Within r2SCAN+U, Ba4Mo3O10 [C2/m] is found to have a magnetic moment of 0.00 μB per atom.
Within r2SCAN, BaYCoMnO5 [Pm] is found to have a magnetic moment of 0.18 μB per atom.
Within r2SCAN+U, TiVO4 [C2/m] is found to have a magnetic moment of 0.17 μB per atom.
Within r2SCAN+rVV10, PuSe2Br2 [P-1] is found to have a magnetic moment of 0.00 μB per atom.
InV2O5 [Cmcm] was studied in r2SCAN, where its magnetic moment equals 0.38 μB per atom.
TiCrC2 [P63/mmc] was studied in r2SCAN, where its magnetic moment equals 0.00 μB per atom.
CaNpBr6 [C2/m] was studied in r2SCAN+rVV10, where its magnetic moment equals 0.00 μB per atom.
EuNbO3 [Imma] was studied in r2SCAN, where its magnetic moment equals 1.36 μB per atom.
Within r2SCAN+rVV10, Au3F8 [P21/c] is found to have a magnetic moment of 0.09 μB per atom.
Within r2SCAN+rVV10, HfVS4 [C2/m] is found to have a magnetic moment of 0.17 μB per atom.
Within r2SCAN+U, Ca3Mo2O7 [Cc] is found to have a magnetic moment of 0.00 μB per atom.
monoclinic MnSb2S4 was studied in r2SCAN+rVV10, where its magnetic moment equals 0.00 μB per atom.
When Fe3P (I-4) is measured, the net moment is 1.38 μB/atom (extrapolated to 0 K, from the saturation magnetisation, on bulk and powder samples). Within r2SCAN, schreibersite (Fe3P) is found to have a magnetic moment of 1.74 μB per atom.
BaCrF5 [P212121] was studied in r2SCAN+U, where its magnetic moment equals 0.00 μB per atom.
Within r2SCAN, Sr2Ti2O5 [P4/mmm] is found to have a magnetic moment of 0.00 μB per atom.
Within r2SCAN, NbFeAs [Pnma] is found to have a magnetic moment of 0.00 μB per atom.